Formula, Symmetry, Case, observed, Method, Remark, Calculated energy gap [eV]
Zn₂ScSbO₆, R3, -, -, HSE06 hybrid DFT, -, 4.58
ordered Mg₀.₂₅Cd₀.₂₅Zn₀.₅Te, I4̄, -, -, DD-RSH-CAM with spin-orbit coupling, -, 2.45
BC₁₈O₂F₁₅, P1̄, -, -, HSE06 hybrid DFT, -, 4.81
Na₈TbPaMo₈O₃₂, I4̄, -, -, HSE06 hybrid DFT, 4f levels left out, 4.69
Ti₂CuN, Cmcm, -, -, HSE06 hybrid DFT, -, 0.00
Al₃₂Ge₁₅CS₁₆, P4̄, -, -, r2SCANh, -, 1.82
chalcopyrite CuAlS₂, -, -, "band gap 3.5 eV (chalcopyrite, 298 K)", r2SCANh, -, 3.01
MgZrN₂, I4₁/amd, -, -, DD-RSH-CAM with spin-orbit coupling, -, 1.73
Ta₃As, P4₂/nbc, no spin, -, r2SCAN meta-GGA, -, 0.00
AsS2, C2, -, -, HSE06 hybrid DFT, -, 2.21
La3SbS6, Cmc21, -, -, DD-RSH-CAM with spin-orbit coupling, -, 2.17
ScIn₂S₄, Imma, -, -, HSE06 hybrid DFT, -, 0.00
Ba4Au7ScF32, P1, -, -, HSE06 hybrid DFT, -, 4.42
Ba₃La₈PtF₃₂, P1, -, -, PBE0, -, 5.01
warwickite-type MgGaO(BO₃), -, -, -, r2SCAN meta-GGA, -, 4.08
Zr6N, P-3m1, -, -, r2SCAN meta-GGA, -, 0.00
ordered Ba₀.₅Sr₀.₅O, R3̄m, -, -, an optimally tuned hybrid with spin-orbit coupling, -, 4.74
Cs₂AgNbSe₄, Fddd, start: r²SCAN, -, GW (G0W0 from r2SCAN), -, 3.27
LiScO₂, I4₁/amd, -, -, HSE06 hybrid DFT, -, 5.76
Li₃VO₄, Pmn2₁, -, "optical gap 3.87 eV (single crystal, UV-visible transmission edge)", HSE06 hybrid DFT, -, 5.75
Sr₈CdMn₃Ge₈O₄S₂₄, I4̄, -, -, HSE06 hybrid DFT, -, 3.38
NaBa₁₆Cu₃₁O₃₂, C2/m, -, -, r2SCAN meta-GGA, -, 1.64
Mg₇Hg₈SnO₁₆, C2/m, -, -, r2SCANh, -, 0.91
Fe₄Al₃, R3̄m, -, -, r2SCAN meta-GGA, -, 0.00